Calculated properties

Formula & Symmetry & Case & measured & Method & Remark & Volume [Å³ per atom] \\
\hline
Li2SnP2 & P-3m1 & - & - & PBEsol & - & 17.6 \\
Mn₃Na₂Cl₈ & R3̄m, rhombohedral & ↑↑ spin arrangement & Mn3Na2Cl8 (R-3m): volume = 24.19 Å³/atom (diffraction) & optB86b-vdW+U & - & 23.9 \\
AlKSeTe & I2₁2₁2₁, orthorhombic & - & - & PBEsol & - & 31.9 \\
Sn₈GePb₇ & P4̄, tetragonal & (110) in-plane biaxial strain of -1.6% & - & PET-MAD-S 1.6 (machine-learned potential) & - & 36.6 \\
Al₃CuAg₄ & P2/m, monoclinic & - & - & vdW-DF-cx & - & 15.8 \\
SnGe₅C₂ & Pmm2, orthorhombic & - & - & GFN1-xTB (tight binding) & - & 18.6 \\
Fe4Co3Pt & I4/mmm & - & - & N12 & - & 11.6 \\
Hg₈SeTe₇ & R3m, rhombohedral & - & - & PBEsol & - & 33.9 \\
R-phase TiNi & P3̄, trigonal & - & volume = 13.66 Å³/atom (diffraction) & PET-OMAD-S (machine-learned potential) & - & 13.1 \\
L12 ZrPt3 & Pm-3m & - & volume = 15.88 Å³/atom (diffraction) & OFR2 & - & 16.1 \\
Ga₂NSb & P3m1, trigonal & at p = 15 GPa & - & PBEsol & - & 15.6 \\
Ba₃Si₄ & Immm, orthorhombic & - & - & MACE-MPA-0 (machine-learned potential) & - & 28.5 \\
Ni₃RuBaO₈ & R3̄m, rhombohedral & - & - & r2SCAN & - & 14.0 \\
CoNiInSb & Pmma & +1.5% biaxial strain in the (100) plane & - & PBEsol & - & 17.0 \\
In₄BAs₄Sb & R3m, rhombohedral & - & - & r2SCAN & - & 26.9 \\
L12 Pt₃Ni & Pm3̄m, cubic & - & - & PET-OMat-S (machine-learned potential) & - & 14.5 \\
VNbI₆ & P3̄1m, trigonal & uniaxial [112̄0] strain of -1.5% & - & r²SCAN+D3(BJ) & - & 35.7 \\
Sr2Au6Ge & Fm-3m & - & - & PET-MAD-S 1.6 (machine-learned potential) & - & 22.5 \\
Sr6FeCoC8 & P-1 & - & - & HSE06 & doubtful & 18.5 \\
In8As7Sb & P-4m2 & +2.4% biaxial strain in the (001) plane & - & HSE12 & - & 29.6 \\
SnFeRuZr & P4̄3m, cubic & - & - & PBEsol & - & 15.5 \\
CdAl2HfO6 & P-6m2 & - & - & r2SCAN & - & 12.3 \\
SnInCu₆ & P6̄m2, hexagonal & (0001) in-plane biaxial strain of +0.75% & - & PBEsol & - & 13.9 \\
Fe₂MnRh₆Ti₃ & C2/m, monoclinic & - & - & PBEsol & not the ground state & 13.4 \\
ZrPbLa₂O₆ & R3, rhombohedral & - & - & PBEsol & - & 16.0 \\
BaMgBi2 & I4/mmm & - & - & PBEsol & - & 33.1 \\
CSe2 & P42/mnm & at 2 GPa & - & PET-MAD-S 1.6+D3(BJ) (machine-learned potential) & - & 25.0 \\
LiCaCl3 & Cmc21 & - & - & r²SCAN+D3(BJ) & - & 21.9 \\
C₆H₆BIO₂ & P1̄, triclinic & at p = 1.5 GPa & C6H6BIO2 (P-1) at ambient pressure: volume = 12.37 Å³/atom (193 K, diffraction) & rVV10 & - & 10.7 \\
AlScZnTe₄ & I4̄, tetragonal & - & - & PBEsol & - & 32.0 \\
Nb3Ru & Pm-3n & - & - & LDA & - & 16.3 \\
Mn₂Ti & Fd3̄m, cubic & ↑↑ spin arrangement & Mn2Ti (P63/mmc): volume = 13.38 Å³/atom (diffraction) & PBEsol & - & 12.2 \\